Calculated properties

Q: What does DFT (PBEsol) give for tetragonal mercury zinc selenide Hg3Zn4Se7 (space group I-4m2, no. 119)?
A: The shear modulus (Hill average) is 20.91 GPa, the Young's modulus (Hill average) is 56.05 GPa, the elastic constant C11 is 91.26 GPa, the elastic constant C12 is 33.11 GPa, the elastic constant C13 is 50.57 GPa and the elastic constant C33 is 76.76 GPa.

Q: What does hybrid DFT (HSE06) give for hexagonal beryllium oxide BeO (space group P6_3/m, no. 176) (at 4.5 GPa)?
A: The theoretical band gap is 8.41 eV.
Measurements on BeO (wurtzite, P63mc) at ambient pressure find a band gap of 10.6 eV.